DFT results

1. AuCl in I41/amd, I substituting for Cl, 6.25% I: hybrid DFT (HSE06) calculated width of the largest electronic gap close to E_F 3.307 eV, calculated energy separation between the highest filled and lowest empty states 3.307 eV
2. CdZnSSe in #6, neutral Se vacancy defect (Vac_{Se}) (site 2 of 4), 32 atoms/cell: hybrid DFT (HSE06) calculated width of the largest electronic gap close to E_F 2.068 eV, calculated energy separation between the highest filled and lowest empty states 2.068 eV; vs observed: Cd0.5Zn0.5S0.5Se0.5 (wurtzite, P63mc): band gap 2.45 eV (film, 300 K, optical transmission)